DFT results

[DFT-PBEsol] TiFe4S4 (I4/m): magnetic moment per atom = 0.53 μ_B/atom
[DFT-HSE06] CdZn5Se6 (R3m), on the lattice of CdZn5S6: computed Eg^dir = 2.432 eV [lab value: unstrained CdZn5Se6 (alloy, F-43m): band gap 2.43 eV (295 K, free-exciton photoluminescence)]
[r²SCAN+rVV10] Ge2Bi2Te3Se3 (Cm) (remark: doubtful: it includes the strain energy of another functional's geometry): E_form = -0.27 eV/atom
[DFT-PBEsol] CsCu3SSe (P3m1): harmonic mean of the directional hole effective masses = 0.573 m0, modulus of rigidity (Hill average) = 9.68 GPa, Young's modulus (Voigt–Reuss–Hill average) = 24.82 GPa, elastic modulus C11 = 38.26 GPa, elastic modulus C12 = 12.14 GPa
[DFT-r2SCAN] B2NP (P-4m2), biaxially strained by +3% in the (110) plane, cell otherwise fixed: min. optical phonon freq. at Γ (imag. as negative) = 250.3 cm^-1
[DFT-HSE06] BaGaGe (P-6m2): computed energy band gap = 0.00 eV
[vdW-DF-cx] Ba2AlTaO6 (Fm-3m): E_form = -3.44 eV/atom
[DFT-PBEsol] Ta2W2Nb (C2/m): Debye characteristic temperature from elastic data = 263.8 K
[DFT-HSE06] TiCu2Al (Fm-3m), +1% biaxial strain in the (110) plane: DOS near EF (about ±0.2 eV) = 0.334 states/eV per atom, Fermi velocity averaged over the Fermi surface = 6.497 10⁵ m/s, energy relative to the unstrained structure = 2.314 meV per atom, mean biaxial stress (tension positive) = 2.647 GPa
[LAK] YRh2NiB (P4/mmm), -2% [100] uniaxial strain: computed energy band gap = 0.00 eV
[DD-r²SCANH] IF3 (Cmc2_1): computed Eg^dir = 4.917 eV
[WC] RbKNaTiOF5 (Imm2): harmonic mean of the directional hole effective masses = 3.910 m0